First-principles data

Calculations on scheelite-type potassium perruthenate with HSE06 yield a calculated least direct gap of 1.76 eV.
Measurements on BN (hexagonal layered, P63/mmc) find a smallest direct gap of 6.36 eV (film, 300 K, photocurrent excitation spectroscopy). Calculations on r-boron nitride (R3m) with r²SCAN+D4 yield a calculated least direct gap of 5.35 eV.
Calculations on K2Sr14Ge3Te9 (P2) with HSE06 yield a calculated least direct gap of 1.44 eV and a calculated band gap with spin-orbit coupling of 1.40 eV.
Calculations on Li2Hg3Cd6SnTe4Se8 (P222) with r²SCAN+rVV10 yield a calculated least direct gap of 0.76 eV.
With HSE06, we obtain for Y2Zr2O7 (Ama2) a calculated least direct gap of 5.33 eV, a density of 5.52 g/cm³ and an energy above competing phases of 41 meV/atom.
With HSE06, we obtain for MgBe2(PO4)2 (P-3c1) a calculated least direct gap of 7.86 eV.
Calculations on thallium tellurite (Pban) with HSE06 yield a calculated least direct gap of 2.91 eV and a calculated band gap with spin-orbit coupling of 2.83 eV.
With HSE06, we obtain for Mg2Ta2Mo3N8 (Cmcm) a calculated least direct gap of 1.20 eV.